Compound  Space group  System  Method  Volume [Å³ per atom]  expt.
Ag3 Cu9 Sn4  #6  +4.5% [001] uniaxial strain  GGA-PBE  16.1  -
Cu1 Ga1 O6 Ti2  #146  -  SevenNet-0 (machine-learned potential)  10.6  -
berlinite aluminum phosphate  -  (0001) biaxial strain, ε = -1%  PET-MAD-S 1.6+D3(BJ) (machine-learned potential)  12.4  unstrained AlPO4 (P3221): volume 12.88 Å³/atom (298 K, diffraction)
defect chalcopyrite cadmium thiogallate  #82  -  AM05  22.7  volume 22.37 Å³/atom (diffraction)